Calculated properties

Calculations on FePt2Ni (space group C2/m) with hybrid DFT (HSE06) yield a net magnetic moment μ of 1.4 μB per atom.

With HISS, we obtain for Ti₂Ag₃ (space group I4/mmm, no. 139) a net magnetic moment μ of 0.5 μB per atom.

Calculations on the (001) surface of Fe2PdNi6 (space group C2/m) (14.3 Å film) with DFT (r2SCAN) yield a net magnetic moment μ of 1.2 μB per atom.

Calculations on KRuPb₂O₆(010) surface (space group P2₁/c, no. 14) (thickness t = 9.4 Å) with hybrid DFT (HSE06) yield a net magnetic moment μ of 0.2 μB per atom.

Calculations on Co₂PdNi₆ (space group C2/m, no. 12) with hybrid DFT (HSE06) yield a net magnetic moment μ of 1.0 μB per atom.

With DFT (r2SCAN), we obtain for a (100)-oriented slab of Mg₂Ru₂Sn (roughly 10 angstroms thick, using the ordered phase's crystallographic axes, outermost magnesium atoms replaced by silver) (remark: doubtful: the cells may be in different spin or electronic states, so their differences needn't come from the stated change) a net magnetic moment μ of 0.3 μB per atom.

With HSEsol, we obtain for the (100) surface of Cs2MoOF5 (space group I4mm) (6.4 Å film) a net magnetic moment μ of 0.1 μB per atom.

With hybrid DFT (HSE06), we obtain for Sr2CuP2O8 (space group C2/m) (remark: not the ground state) a net magnetic moment μ of 0.1 μB per atom.

Calculations on Rh2NiAl (space group Fm-3m) with hybrid DFT (HSE06) yield a net magnetic moment μ of 0.6 μB per atom.

Calculations on the (001) surface of Co3PtNi2 (space group I41/amd) (10.5 Å film) with DFT-PBEsol yield a net magnetic moment μ of 1.2 μB per atom.

With DFT (r2SCAN), we obtain for a (101̄0)-oriented slab of Ti₃Ni₃GeSi₂ (roughly 10 angstroms thick, using the ordered phase's crystallographic axes, outermost silicon atoms replaced by vanadium) a net magnetic moment μ of 0.4 μB per atom.

With DFT-PBEsol, we obtain for a (101) film of Ti3MoCo2 (about 9 Å thick ({310} on the underlying cubic axes), with Ru for the outermost Co) a net magnetic moment μ of 0.0 μB per atom.

With r²SCAN+rVV10, we obtain for RbMgMnCl₆(100) surface (space group C2, no. 5) (thickness t = 6.5 Å) a net magnetic moment μ of 0.4 μB per atom.

Calculations on Li₂IrCl₆ (space group R3̄, no. 148) with optPBE-vdW yield a net magnetic moment μ of 0.1 μB per atom.

With hybrid DFT (HSE06), we obtain for the (001) surface of MoCo8 (space group I4/mmm) (3.5 Å film) a net magnetic moment μ of 1.8 μB per atom.

With DFT (r2SCAN), we obtain for the (100) surface of Ba3IrO7 (space group P4/mbm) (7.8 Å film) (remark: doubtful) a net magnetic moment μ of 0.1 μB per atom.

Calculations on CaCo₄In₆ (space group I4̄2m, no. 121) with vdW-DF-C09 yield a net magnetic moment μ of 0.3 μB per atom.

With HSEsol, we obtain for MgSc₂MnO₆ (space group R3̄, no. 148) a net magnetic moment μ of 0.3 μB per atom.

With DFT-PBEsol, we obtain for Ce2Pd2In (space group P4/mbm) (remark: doubtful) a net magnetic moment μ of 0.1 μB per atom.

When CoS2 (Pa-3) is measured, the net moment is 0.31 μB/atom (from the magnetisation, on a single crystal). Calculations on pyrite CoS₂ with DFT-PBEsol yield a net magnetic moment μ of 0.3 μB per atom.

Calculations on B2 GdAl (space group Pm3̄m, no. 221) with DFT-PBEsol yield a net magnetic moment μ of 3.5 μB per atom.

Calculations on Mg₂CuF₈ (space group C2/m, no. 12) with DFT (r2SCAN) yield a net magnetic moment μ of 0.1 μB per atom.

With DFT (r2SCAN), we obtain for the (001) surface of K2NiF4-type K2CoF4 (space group I4/mmm) (19.6 Å film) a net magnetic moment μ of 0.4 μB per atom.

With DFT (r2SCAN), we obtain for Co3Ag (space group Pmmn) a net magnetic moment μ of 1.4 μB per atom.

With DFT-PBEsol, we obtain for CrMoFe (space group Cmmm, no. 65) a net magnetic moment μ of 0.7 μB per atom.

With DFT-PBEsol, we obtain for HoCoGe2 (space group Cmcm) a net magnetic moment μ of 0.9 μB per atom.

Calculations on Ni9Ag2AuC3 (space group P-3m1) with DFT-PBEsol yield a net magnetic moment μ of 0.1 μB per atom.

With vdW-DF-cx, we obtain for Co₂NiCu₃(112̄0) surface (space group P3m1, no. 156) (thickness t = 7.4 Å) a net magnetic moment μ of 0.6 μB per atom.

Calculations on VAu₂ (space group Cmcm, no. 63) with OFR2 yield a net magnetic moment μ of 0.6 μB per atom.

Calculations on a (0001)-oriented slab of Rh₂Ni₃ (film thickness ~10 Å, {111}-oriented with respect to the parent cubic axes, Cu in place of the outermost Ni) with hybrid DFT (HSE06) yield a net magnetic moment μ of 0.3 μB per atom.

With r²SCAN+rVV10, we obtain for Co₃AuSn₂(101̄0) surface (space group P3̄m1, no. 164) (thickness t = 7.5 Å) a net magnetic moment μ of 0.9 μB per atom.

With DFT (r2SCAN), we obtain for CoNiCu₃(112̄0) surface (space group R3m, no. 160) (thickness t = 5.0 Å) a net magnetic moment μ of 0.5 μB per atom.